Calculated properties

Calculations on the strontium scandium telluride SrSc4Te6 in Cmcm with r2SCAN+rVV10 yield a cell volume per atom of 28.5 Å³/atom.

With DFT-r2SCAN, we obtain for Ba7Al4Ge9 in Fmm2 a cell volume per atom of 29.1 Å³/atom.

With DFT-r2SCAN, we obtain for CaAgAuZn2 in Imm2 a cell volume per atom of 19.9 Å³/atom.

With DFT-r2SCAN, we obtain for the Ca-Mg-Sn compound Ca6Mg5Sn in Cmmm a cell volume per atom of 30.3 Å³/atom.

Calculations on the strontium zirconium titanium oxide Sr5ZrTi4O15 in R-3m with DFT-r2SCAN yield a cell volume per atom of 12.4 Å³/atom.

With DFT-r2SCAN, we obtain for AuSc4GeC in Cmcm a cell volume per atom of 19.2 Å³/atom.

Calculations on CuCsSbSe3 in P2_1/m with r2SCAN+rVV10 yield a cell volume per atom of 29.4 Å³/atom.

Calculations on the V-W-Mo compound V6WMo2 in Fmmm with DFT-r2SCAN yield a cell volume per atom of 14.1 Å³/atom.

Calculations on the Y-Ni-Au compound Y2NiAu3 in Pmm2 with DFT-r2SCAN yield a cell volume per atom of 20.8 Å³/atom.

Calculations on ordered Ba0.5Ca0.5Si in Pmc2_1 with DFT-r2SCAN yield a cell volume per atom of 28.1 Å³/atom.

Calculations on the Ni-Rh-Sn compound NiRhSn in P4/nmm with DFT-r2SCAN yield a cell volume per atom of 15.3 Å³/atom.

Calculations on C26H24Cl6N2O2Pt in P-1 with r2SCAN+rVV10 yield a cell volume per atom of 10.8 Å³/atom.

With DFT-r2SCAN, we obtain for Ag4In2Al in Cm a cell volume per atom of 18.9 Å³/atom.

With DFT-r2SCAN, we obtain for the Mn-Fe-Al compound MnFe2Al3 in Pmmm a cell volume per atom of 13.2 Å³/atom.

With DFT-r2SCAN, we obtain for the Sr-Cu-Zn-Ga compound Sr2Cu4Zn3Ga in P-4m2 a cell volume per atom of 18.7 Å³/atom.

Calculations on LaSF in P-6m2 with DFT-r2SCAN yield a cell volume per atom of 19.9 Å³/atom. Experimentally, LaSF (P4/nmm) has a volume of 19.09 Å³/atom (diffraction).

Calculations on the Sr-Pd-Al compound Sr3Pd3Al in C2/m with DFT-r2SCAN yield a cell volume per atom of 25.8 Å³/atom.

Calculations on the Pd-Cu-Au compound Pd2CuAu3 in Cmmm with DFT-r2SCAN yield a cell volume per atom of 15.7 Å³/atom.

With r2SCAN+U, we obtain for the iron tantalum oxide FeTaO4 in Cmmm a cell volume per atom of 11.2 Å³/atom.

Calculations on ordered ZnBr0.5Cl1.5 in Pmm2 with r2SCAN+rVV10 yield a cell volume per atom of 24.7 Å³/atom.

With DFT-r2SCAN, we obtain for Ti in Ibam a cell volume per atom of 17.3 Å³/atom. Experiment gives Ti (P63/mmc) a volume of 17.64 Å³/atom (diffraction).

Calculations on the palladium chromium selenide Pd3CrSe4 in P-43m with DFT-r2SCAN yield a cell volume per atom of 24.3 Å³/atom.

Calculations on the rubidium yttrium mercury chloride RbYHgCl6 in P-31c with r2SCAN+rVV10 yield a cell volume per atom of 31.9 Å³/atom.

With DFT-r2SCAN, we obtain for the Ba-Pt-Sn compound Ba3Pt2Sn7 in Cmmm a cell volume per atom of 28.8 Å³/atom.

With r2SCAN+rVV10, we obtain for K3LaBi2Te6 in C2/m a cell volume per atom of 37.1 Å³/atom.

With r2SCAN+rVV10, we obtain for the lanthanum osmium chloride La3OsCl3 in P2_1/m a cell volume per atom of 30.5 Å³/atom.

Calculations on Sc2Ni3Ge4 in Cmce with DFT-r2SCAN yield a cell volume per atom of 14.7 Å³/atom.

Calculations on the Ba-Ag-Au compound Ba8Ag2Au in C2/m with DFT-r2SCAN yield a cell volume per atom of 52.1 Å³/atom.

With r2SCAN+rVV10, we obtain for K3OBr in P4/mbm a cell volume per atom of 27.3 Å³/atom.

Calculations on C13H16N2O4 in P21 with r2SCAN+rVV10 yield a cell volume per atom of 8.2 Å³/atom.

Calculations on Ca6Sb2PS in P2_1/c with r2SCAN+rVV10 yield a cell volume per atom of 29.5 Å³/atom.

Calculations on Ti4CuSnN2 in P-6m2 with DFT-r2SCAN yield a cell volume per atom of 13.3 Å³/atom.